Fe5Co3PtNi (Amm2)
functional: PET-OMat-S (machine-learned potential)
remark: without LO-TO splitting
top optical phonon: 293 cm-1

LiYCu4 (F-43m)
functional: MACE-MPA-0 (machine-learned potential)
remark: without LO-TO splitting
top optical phonon: 261 cm-1

GeSi3 (R3m), ε_biax = +1.5% in the (0001) plane
functional: SevenNet-l3i5 (machine-learned potential)
remark: without LO-TO splitting
top optical phonon: 428 cm-1
lab value: Si0.75Ge0.25 (diamond-type random alloy, Fd-3m): highest zone-centre phonon 502 cm⁻¹ (film, 300 K, Raman scattering)

scheelite-type hafnium germanate, +1.5% [110] uniaxial strain
functional: SevenNet-0 (machine-learned potential)
remark: without LO-TO splitting
top optical phonon: 724 cm-1

Mg2GeSiO6 (R3)
functional: SevenNet-0 (machine-learned potential)
remark: without LO-TO splitting
top optical phonon: 726 cm-1

MgAg (R-3m)
functional: EAM (force field)
remark: doubtful: it relaxed to a cell whose proportions differ from the given one's by over 8%; without LO-TO splitting
top optical phonon: 243 cm-1

CaMg2PBi (P3m1), ε_biax = +2.4% in the (11-20) plane
functional: DFT (PBEsol)
remark: without LO-TO splitting
top optical phonon: 280 cm-1

Fe3CoNi3 (Cm)
functional: PET-OMat-S (machine-learned potential)
remark: without LO-TO splitting
top optical phonon: 284 cm-1